Calculated properties

crystal & symmetry & system & method & remark & computed E$_{gap}$ [eV] & observed \\
\hline
MnRh$_{2}$Cd$_{4}$ & P4/mmm & - & r²SCAN+rVV10 & - & 0.00 & - \\
InAl$_{3}$SbAs$_{3}$ & Pmm2 & - & HSE06 & - & 1.47 & - \\
C$_{8}$H$_{8}$OS$_{2}$ & P$\bar{1}$ & biaxial ε$_{∥}$ = +1%, (001) plane & GW (G0W0 from r²SCAN) & - & 4.00 & - \\
Ag$_{2}$ZnSnS$_{3}$Te & Cm & Cm ordering, 100% unlike pairs & HSE06 & - & 0.92 & - \\
MoSeTe & P-1 & - & HSE06+D3(BJ) & - & 0.00 & - \\
cubic antiperovskite Sr$_{3}$SiO & Pm$\bar{3}$m & - & HSE06 & - & 0.31 & Sr3SiO (Pnma): band gap = 0.84 eV (powder, diffuse reflectance) \\
Zr$_{6}$C$_{2}$N & P$\bar{3}$1m & - & OFR2 & - & 0.00 & - \\
MoPtAu & Cmmm & - & PBEsol+SOC & - & 0.00 & - \\
CoPtNi$_{2}$Si$_{4}$ & Amm2 & Amm2 ordering, 60% unlike pairs & PBEsol & doubtful: it relaxed to a cell whose proportions differ from the given one's by over 8% & 0.00 & - \\
RuCuO$_{3}$ & R$\bar{3}$ & lattice parameters set to FeCuO$_{3}$ values & rVV10+U & doubtful: a missing or small moment may come from starting with too little spin, or none & 0.00 & - \\
CaAgTeI & R$\bar{3}$m & - & rev-vdW-DF2 & - & 1.84 & - \\
Sc$_{9}$In$_{2}$GaN$_{3}$ & P$\bar{3}$m1 & lattice parameters set to Ti$_{9}$In$_{2}$GaN$_{3}$ values & WC & - & 0.00 & - \\